Crystal	Space group	Case	Theory	Remark	Result	experiment
Y4CoN5	Immm	-	r²SCAN	-	bulk modulus 178 GPa	-
Ba2CuO3	Immm, No. 71	-	PBEsol+U, on the structure from r²SCAN+U, of the electrons alone, at long wavelengths	-	refractive index 2.864; birefringence 1.727	-
Cu2Li2LuTe4	C2/m, No. 12	-	r²SCAN+D4	-	bulk modulus 31 GPa	-
Fe3Sn	Pm-3m, No. 221	-	r²SCAN	-	magnetic moment 1.98 μB per atom	Fe3Sn (P63/mmc): net moment = 1.7 μB/atom (at 2 K, by SQUID magnetometry, on a single crystal)
Sr2SiB2O7	P-421m	-	r²SCAN	-	electronic permittivity 2.99; lowest optical vibration at Γ 106 cm⁻¹; highest vibration at Γ, with the longitudinal shift 1352 cm⁻¹	-
Mg10N(0 0 1) slab	C2/m, No. 12	-	r²SCAN	-	surface energy 0.67 J/m²	-
Ca2Mg2Cu6Zn9	R-3m	-	r²SCAN	-	volume 15.4 Å³ per atom	-
chalcopyrite magnesium silicon nitride(1 1 0) slab	-	-	r²SCAN	-	ionization energy 5.48 eV	-
Ga2GeTe	Pmc21, No. 26	start: r²SCAN, carriers: holes	G0W0@r²SCAN, with spin-orbit coupling where it matters, averaged at 300 K, over all directions	-	mean hole mass by G0W0 0.31 mₑ	-
GeTa2V3	Cmcm, No. 63	-	r²SCAN	-	density 10.89 g/cm³; energy above competing phases 36 meV/atom; cohesive energy 5.90 eV/atom; states at Fermi level 1.00 per eV per atom	-
Hf5N4O	I4/m, No. 87	-	r²SCAN	-	bulk modulus 266 GPa	-
O4TaTi	I41md, No. 109	-	Boltzmann equation in r²SCAN+U	-	share of the lattice thermal conductivity that is tunnelling between modes at 300 K by the Boltzmann equation in r2SCAN+U 5.40 %; mean width of the phonons, as a share of their frequency, at 300 K by the Boltzmann equation in r2SCAN+U 1.91 %	-
Au4Se4Si	I-42m, No. 121	-	r²SCAN+rVV10	-	bulk modulus 36 GPa	-
Cs2PdRb6	P-3m1, No. 164	-	r²SCAN+rVV10	the magnetic order is undecided	magnetic moment 0.06 μB per atom	-
GaGeO6Sr2	Fm-3m, No. 225	-	r²SCAN+rVV10	-	shear modulus 97 GPa; Young's modulus 246 GPa	-
O8SnTe3	Ia-3, No. 206	-	HSE	-	theoretical least direct gap 4.65 eV	-